First-principles data

formula	space group	functional	compression modulus [GPa]	experiment
PrAg5Al7	Imm2	DFT-r2SCAN	100	-
chromium(III) tantalate	I4$_{1}$md, No. 109	DFT-r2SCAN	234	CrTaO4 (alloy, P42/mnm): bulk modulus = 181 GPa